DFT results

tetragonal GaBAs2 (space group P-4m2) by PBE0 → computed VBM–CBM gap 1.8 eV
rhombohedral CaCdC2O6 (space group R-3), on the lattice of CaMgC2O6 by r2SCAN meta-GGA → computed VBM–CBM gap 4.8 eV
KS3Br (space group R3m) by PBEsol+D3(BJ) → computed VBM–CBM gap 1.3 eV
fluorite-type TiH2, +2% biaxial strain in the (001) plane by r2SCAN meta-GGA → computed VBM–CBM gap 0.0 eV; vs measured: unstrained TiH2 (Fm-3m): band gap 0 eV (metallic, no gap)
A15 Nb3Rh by DFT (PBE) → computed VBM–CBM gap 0.0 eV; vs measured: band gap 0 eV (A15, a metal, no gap)
tetragonal Sb2AlP3 (space group I-4m2) by HSE06 hybrid DFT → computed VBM–CBM gap 0.0 eV
trigonal InAl2P2As (space group P3m1) by HSE06@PBE → computed VBM–CBM gap 2.0 eV
cubic BAs (space group F-43m) by GW (G0W0 from PBE) → computed VBM–CBM gap 1.8 eV; vs measured: band gap 1.82 eV (zincblende)
antifluorite Rb2Se by GW (G0W0 from PBEsol) → computed VBM–CBM gap 3.4 eV
antifluorite Na2S (space group Fm-3m), +1.5% biaxial strain in the (110) plane by PW91 → computed VBM–CBM gap 2.4 eV
NaCl-type LiH by r2SCAN meta-GGA → computed VBM–CBM gap 3.6 eV
trigonal InAlP2 (space group P3m1) by PBE0@PBE → computed VBM–CBM gap 2.8 eV; vs measured: Al0.5In0.5P (alloy, F-43m): smallest direct gap 2.61 eV (film, 6e+17 carriers per cm³, p-type cladding layer in laser structure, photoreflectance)
BN (space group F-43m), +1.2% uniaxial strain along [001] by r2SCAN meta-GGA → computed VBM–CBM gap 4.8 eV; vs measured: unstrained BN (zincblende, F-43m): band gap 6.4 eV (300 K, indirect)
antiperovskite Sr3NSb (space group Pm-3m), at 3 GPa by rev-vdW-DF2 → computed VBM–CBM gap 0.0 eV; vs measured: Sr3NSb (Pm-3m) at ambient pressure: band gap 1.15 eV (powder, diffuse reflectance)
trigonal H2CdO2 (space group P-3m1), -1% biaxial strain in the (0001) plane by PBE+D3(BJ) → computed VBM–CBM gap 1.8 eV; vs measured: H2CdO2 (P-3m1): band gap 4.45 eV (nanostructure, 40 nm, optical absorption)
rhombohedral NaInSe2 (space group R-3m) by HSE06@PBE → computed VBM–CBM gap 1.8 eV
magnesite (MgCO3) (space group R-3c) by DFT (PBEsol) → computed VBM–CBM gap 5.0 eV
CaMg2As2 (space group P-3m1) by GW (G0W0 from PBE) → computed VBM–CBM gap 2.0 eV
rhombohedral GaAlO3 (space group R3m), +0.5% biaxial strain in the (0001) plane by r2SCAN+D3(BJ) → computed VBM–CBM gap 2.8 eV; vs measured: GaAlO3 (alloy, R-3c): band gap 6.45 eV (film, XPS energy-loss onset)
CuBr (space group P63mc), on the lattice of CuCl by r2SCAN0 → computed VBM–CBM gap 3.5 eV; vs measured: unstrained CuBr (zincblende, F-43m): band gap 3.1 eV
2H-SiC (space group P63mc), +1% biaxial strain in the (10-10) plane by GW (G0W0 from PBE) → computed VBM–CBM gap 3.0 eV; vs measured: unstrained SiC (2H, P63mc): band gap 3.2 eV
rock-salt MgO, -1% biaxial strain in the (111) plane by HSE06@PBE → computed VBM–CBM gap 6.7 eV; vs measured: unstrained MgO (rock salt, Fm-3m): band gap 7.7 eV
hexagonal CaCuP (space group P63/mmc) by PW91 → computed VBM–CBM gap 0.0 eV; vs measured: CaCuP (hexagonal, planar Cu-P sheets, P63/mmc): optical gap 2.5 eV (film, optical transmission and reflection)
cubic LiIrGa2 (space group Fm-3m), at 12 GPa by r2SCAN meta-GGA → computed VBM–CBM gap 0.0 eV; vs measured: LiIrGa2 (Fm-3m) at ambient pressure: band gap 0 eV (a metal, no gap)